Computed values

1. trigonal Si2CGe [P3m1], +1.6% biaxial strain in the (11-20) plane, other dimensions held: PBE mean nearest-neighbor separation 2.084 Å, smallest first-neighbour distance of carbon 1.917 Å, maximum distance from C to its first-shell neighbors 2.123 Å
2. SnS2 (tin disulfide), sheet: LDA min. optical phonon freq. at Γ (imag. as negative) 200.5 cm⁻¹
3. rock-salt sodium chloride: HSE06@PBE calculated electronic band gap 6.5 eV; vs lab value: band gap 8.75 eV (at an uncertain temperature)
4. tetragonal PbZrO3 (lead zirconate) [P4mm]: PBE (remark: doubtful) mean nearest-neighbor separation 2.141 Å, Zr-site bond length averaged over the 6 nearest neighbours 2.121 Å
5. hexagonal Ga2ScN3 [P6_3mc], +2.4% uniaxial strain along [11-20]: PBE average Poisson strain -0.680 %
6. monoclinic BiSb (bismuth antimonide) [P2_1/m], -2% uniaxial strain along [001]: MACE-MPA-0 (machine-learned potential) volume 35 Å^3/atom
7. monoclinic RuCo3Si8 [C2/m]: PBE mean density of states in a window of roughly ±0.4 eV centred on EF 0.434 states/eV per atom
8. trigonal Mo2SSe2Te [P3m1], +0.5% biaxial strain in the (0001) plane: LDA (remark: without LO-TO splitting) highest Γ-point phonon frequency 423 cm⁻¹
9. monoclinic Ag3Cu5O4 [Cm]: HSE06+D3(BJ) calculated electronic band gap 1.4 eV
10. PbCaRu2O6 [I-42m], -1% uniaxial strain along [100]: PBE volume 12 Å^3/atom
11. SrCaMn2Bi4 [P4mm]: LDA (remark: not the ground state) volume 26 Å^3/atom
12. orthorhombic LiFePO4 (lithium iron phosphate) [Fdd2]: PBE0 largest local spin magnetic moment μ_spin 3.694 μ_B; vs lab value: LiFePO4 (olivine, orthorhombic, Pnma): ordered moment 4.09 μB (for Fe, quoted from earlier work)
13. tetragonal Fe5Co3Pt2 [P4/mmm], -2% biaxial strain in the (001) plane: LDA net magnetic moment μ 1.9 μB per atom
14. hcp Zn [P63/mmc], +1% uniaxial strain along [0001]: PBE+D3(BJ) (remark: doubtful) elastic strain energy 0.704 meV atom⁻¹
15. B4N3P [Cm]: PBE volume 7 Å^3/atom
16. TiMoAl2 [P4/mmm]: PBE min. optical phonon freq. at Γ (imag. as negative) 124.3 cm⁻¹
17. Cu2ScGaO4 [P-3m1], at 3 GPa: HSEsol calculated electronic band gap 2.6 eV
18. PtSTe [P-6m2]: rev-vdW-DF2 heat of formation 0.0 eV atom⁻¹
19. rhombohedral Y4AgHg2In [R-3m]: PET-OMat-S (machine-learned potential) min. optical phonon freq. at Γ (imag. as negative) 44.93 cm⁻¹
20. monoclinic Fe2CoNi [P2/m], -2.4% biaxial strain in the (100) plane: PBE mean density of states in a window of roughly ±0.2 eV centred on EF 0.958 states/eV per atom, electron spin polarization in an energy window around EF -66.70 %, largest local spin magnetic moment μ_spin 2.579 μ_B, elastic strain energy 18.51 meV atom⁻¹, mean in-plane stress σ∥ (positive = tensile) -10.96 GPa
21. Ti4MoC5 [R-3m], +1% uniaxial strain along [0001]: PET-MAD-S 1.6 (machine-learned potential) elastic strain energy 1.115 meV atom⁻¹, applied uniaxial stress (σ > 0 for tension) 3.594 GPa
22. TiTa2W3 [P2/m], +1.2% biaxial strain in the (100) plane: optB88-vdW mean density of states in a window of roughly ±0.2 eV centred on EF 1.032 states/eV per atom, elastic strain energy 5.077 meV atom⁻¹, mean in-plane stress σ∥ (positive = tensile) 3.802 GPa
23. tetragonal bismuth oxybromide, +1.5% uniaxial strain along [100]: r²SCAN+D4 elastic strain energy 1.332 meV atom⁻¹, applied uniaxial stress (σ > 0 for tension) 1.364 GPa
24. rhombohedral InAlO3 [R32], +3% uniaxial strain along [1-100]: HSE06@PBE calculated minimum direct energy gap 4.288 eV